Formula, Symmetry, System, Theory, Formation energy [eV per atom], experimental value
Tl₃BO₃ (thallium(I) orthoborate), #176, -, HSEsol, -1.34, -
BiHfNSr, #129, -, HSE06, -0.99, -
CuLaO, #139, -, PBE, -1.35, -
MnO₄Sb, #14, -, r²SCAN+U, -1.81, -
AsCl₅F₃Sb, #8, -, r²SCAN+D4, -1.42, -
CuK₂Se₄V, #70, spin-restricted, PBE, -0.91, -
F₈MgMn₂Ni, #71, -, PBE, -2.46, -
La3FeSb6, C222, -, r2SCAN, -0.89, -
BeBr₂ (beryllium dibromide), #26, -, HSE06+D3, -1.07, "BeBr2 (Ibam): formation enthalpy = -88.4 kcal/mol, or -1.28 eV/atom (298 K)"
Co₂Fe₂Li₃O₈, #12, -, r2SCAN, -1.70, -
CuO₅Rb₃Sn, #11, -, r²SCAN+rVV10, -1.51, -
AlLiMn₂, #216, -, r2SCAN, -0.17, -
Cs₂CuF₆Mn, #139, -, r²SCAN+rVV10, -2.73, -
Be₂Pd, #194, -, r2SCAN, -0.41, -
Gd₂Ir₇, #166, -, r2SCAN, -0.52, -
CaB6O10, Pm, -, r2SCAN, -2.60, -
Ag₂MgNd, #166, -, PBEsol, -0.28, -
NaLaPtSn, F-43m, -, PBE, -0.67, -
Cr₂FO₃, #1, -, r²SCAN+U, -2.35, -
Cu₂GeSe₃ (copper germanium selenide), #5, -, r2SCAN, -0.24, "Cu2GeSe3 (Cc): formation enthalpy = -173.9 kJ/mol, or -0.3004 eV/atom (powder, 298 K, EMF with a solid Cu+ electrolyte)"
B₂C₂Pu, #127, -, r2SCAN, -0.44, -
Al₂Ba₃C₁₂, #187, -, r²SCAN+rVV10, -0.18, -
KO₂Sc, #122, -, r2SCAN, -2.92, -
Li₇Pb₅Pd₆, #189, -, r2SCAN, -0.40, -